Computed values

CdHK$_2$S$_4$Sb (space group P$\bar{1}$, #2) by r2SCAN+rVV10 (remark: without LO-TO splitting) -> highest-frequency Γ mode without LO–TO splitting 2617 1/cm
mercury(II) iodide nitrate (space group Pnma, #62) by r2SCAN+rVV10 (remark: without LO-TO splitting) -> highest-frequency Γ mode without LO–TO splitting 1381 1/cm
AlCY (space group Cmcm, #63) by r2SCAN+rVV10 (remark: without LO-TO splitting) -> highest-frequency Γ mode without LO–TO splitting 607 1/cm
15R-zinc sulfide by DFT-r2SCAN (remark: without LO-TO splitting) -> highest-frequency Γ mode without LO–TO splitting 341 1/cm; vs expt.: ZnS (F-43m): highest zone-centre phonon 277 cm⁻¹ (Raman scattering at room temperature)
B$_2$GaNiO$_6$ (space group P$\bar{1}$, #2) by r2SCAN+U (remark: without LO-TO splitting) -> highest-frequency Γ mode without LO–TO splitting 1287 1/cm
AgAlSSe (space group I2$_1$2$_1$2$_1$, #24) by DFT-r2SCAN (remark: without LO-TO splitting) -> highest-frequency Γ mode without LO–TO splitting 429 1/cm
CO$_8$Rb$_3$V (space group Cm, #8) by DFT-r2SCAN (remark: without LO-TO splitting) -> highest-frequency Γ mode without LO–TO splitting 1575 1/cm
D019 MoRh$_3$ by DFT-r2SCAN (remark: without LO-TO splitting) -> highest-frequency Γ mode without LO–TO splitting 238 1/cm